chalcopyrite AgInSe₂
functional: WC
computed electronic band gap: 0.00 eV
expt.: band gap 1.18 eV

Cd1 Hg2 Se3 [P3m1, #156]
functional: Stillinger-Weber (force field)
volume per atom: 28.0 Å³/atom

Bi2 Fe1 O6 Sc1 [P4/mmm, #123]
functional: PBEsol
magnetic moment per atom: 0.25 Bohr magnetons per atom

In6MoO12 [R-3]
functional: PBEsol
orientationally averaged effective hole mass (harmonic average): 8.902 m0

Al2 C1 S1 [R-3m, #166]
functional: PBEsol
formation energy from the elements: -0.45 eV/atom

InGaN2 [P-4m2]
functional: PBE
frequency of the lowest Γ-point optical mode (negative values denote imaginary frequencies): 143.3 cm^-1

L10 CoPt [P4/mmm], spins ferromagnetic
functional: rSCAN
magnetic moment per atom: 1.27 Bohr magnetons per atom
expt.: CoPt (P4/mmm): net moment 1.2 μB/atom

ordered Ta₀.₂Nb₀.₈N [P-6m2, #187]
functional: MACE-MPA-0 (machine-learned potential)
shear modulus (VRH average): 175.1 GPa
VRH Young's modulus: 459.3 GPa
second-order elastic constant C11: 660.6 GPa
second-order elastic constant C12: 277.8 GPa
second-order elastic constant C13: 247.1 GPa
second-order elastic constant C33: 798.9 GPa

In1 N2 Y1 [C2/m, #12], under uniaxial strain of +2% in the [100] direction
functional: MACE-MPA-0 (machine-learned potential)
strain energy per atom: 4.351 meV/atom
uniaxial stress σ (positive in tension): 4.957 GPa

ordered InBr₀.₅I₀.₅ [Cm, #8]
functional: LDA
formation energy from the elements: -0.75 eV/atom

Y2CrMnO6 [P-6m2]
functional: PBE
N(E) within ~0.2 eV of E_F: 0.236 states/eV per atom
spin polarization P close to the Fermi level: 99.93 %
maximum atom-resolved spin moment: 3.607 Bohr magnetons

Bi1 Li1 O3 [R-3, #148]
functional: PBEsol
orientationally averaged effective hole mass (harmonic average): 3.700 m0

K4SbTaO6 [P3]
functional: HSE06@PBE
computed electronic band gap: 4.18 eV

As1 Mg1 P1 Si1 [R3m, #160], +1.5% biaxial strain parallel to (0001)
functional: PBE+D3(BJ)
volume per atom: 22.6 Å³/atom

Cl2 Mn1 N2 Pr2 [I4/mmm, #139]
functional: PBEsol
formation energy from the elements: -1.60 eV/atom

Ni3 Pd1 [Fm-3m, #225]
functional: MEAM (force field)
volume per atom: 12.1 Å³/atom

wurtzite CdSe, under uniaxial strain of +1.5% in the [0001] direction
functional: HSE06@PBE
computed smallest valence-to-conduction band gap at the same k-point: 1.395 eV
expt.: unstrained CdSe (α, P63mc): band gap 1.74 eV (298 K)

rutile IrO₂, +1% biaxial strain parallel to (110)
functional: MACE-MPA-0 (machine-learned potential)
volume per atom: 11.3 Å³/atom
expt.: unstrained IrO2 (P42/mnm): volume 10.68 Å³/atom (diffraction)

ordered Hf₀.₂₅Ti₀.₇₅O₂ [P2/m, #10]
functional: PBEsol
unit-cell parameter a: 4.639 angstrom
lattice parameter b: 3.019 angstrom
c lattice constant: 9.286 angstrom
volumetric mass density: 5.746 g/cm3
avg. NN distance r_NN: 1.970 angstrom
lattice angle β of the conventional cell: 90.12 degrees

β-Cu₂HgI₄, +1.2% biaxial strain parallel to (100)
functional: PBEsol
effective mass of electrons: 0.16 m0

MnFeCoSi [F-43m]
functional: MACE-MPA-0 (machine-learned potential)
K_0: 159 GPa

ordered W₀.₇₅Mo₀.₂₅Se₂ [Pmm2, #25], under uniaxial strain of +1.6% in the [100] direction
functional: GFN1-xTB (tight binding)
effective mass of electrons: 0.76 m0

W2Mo2S7Te [P3m1], +1.5% biaxial strain in the (0001) plane
functional: PBE+D3(BJ)
unit-cell parameter a: 3.238 angstrom
c lattice constant: 24.51 angstrom
volumetric mass density: 6.801 g/cm3
avg. NN distance r_NN: 2.443 angstrom
shortest W–X distance (X in the first shell): 2.425 angstrom
distance from tungsten to the furthest atom in its first coordination sphere: 2.426 angstrom

ordered Sn₀.₂₅Si₀.₇₅C [P-43m, #215], +1.6% axial strain along [111] at fixed cross-section
functional: LDA
remark: without LO-TO splitting
maximum zone-center phonon frequency (no LO-TO splitting): 788 cm^-1

rock-salt CdS [Fm-3m, #225], +1.5% biaxial strain parallel to (001)
functional: MACE-MPA-0 (machine-learned potential)
frequency of the lowest Γ-point optical mode (negative values denote imaginary frequencies): 85.95 cm^-1

InGaAlN3 [P3m1]
functional: PET-MAD-S 1.6+D3(BJ) (machine-learned potential)
shear modulus (VRH average): 88.42 GPa
VRH Young's modulus: 227.9 GPa
second-order elastic constant C11: 320.1 GPa
second-order elastic constant C12: 111.8 GPa
second-order elastic constant C13: 91.44 GPa
second-order elastic constant C33: 391.4 GPa

O12 V7 Zn1 [P-1, #2]
functional: r2SCAN
maximum atom-resolved spin moment: 1.850 Bohr magnetons

GaSbSe2Te, sheet, +3% biaxial strain in its plane
functional: HSE06@PBE
computed smallest valence-to-conduction band gap at the same k-point: 1.133 eV

Hg1 O4 S1 [Pmn2₁, #31]
functional: PBEsol
formation energy from the elements: -1.11 eV/atom
expt.: formation enthalpy -704 kJ/mol, or -1.22 eV/atom (orthorhombic)

c-BN, under uniaxial strain of -1.2% in the [110] direction
functional: PBE
volumetric mass density: 3.494 g/cm3
avg. NN distance r_NN: 1.559 angstrom
shortest B–X distance (X in the first shell): 1.559 angstrom
distance from boron to the furthest atom in its first coordination sphere: 1.570 angstrom
mean transverse strain ε_trans: 0.126 %
expt.: unstrained BN (zincblende, F-43m): density 3.45 g/cm³ (298 K)

ordered Mg₀.₅Cd₀.₂₅Hg₀.₂₅Te [Cm, #8], (010) biaxial strain, ε_∥ = +2%, ε_⊥ = 0
functional: HSE06@PBE
computed electronic band gap: 1.43 eV

Hf1 Mo2 N3 [P6₃/mmc, #194]
functional: SevenNet-l3i5 (machine-learned potential)
elastic Debye temperature θ_D: 446.2 K